Calculated properties

When WO3 (P21/c) is measured, the formation enthalpy is -842.9 kJ/mol. WO3 (Cc) was studied in r2SCAN, where its ΔE_f equals -2.29 eV per atom.

Br1 Ce1 Te1 (Pnma, #62) was studied in r2SCAN+rVV10, where its ΔE_f equals -1.90 eV per atom.

Within r2SCAN, B2 C2 Mg1 (Pnnm, #58) is found to have a ΔE_f of -0.22 eV per atom.

Within r2SCAN, Sr3LaZnRuO8 (Amm2) is found to have a ΔE_f of -2.58 eV per atom.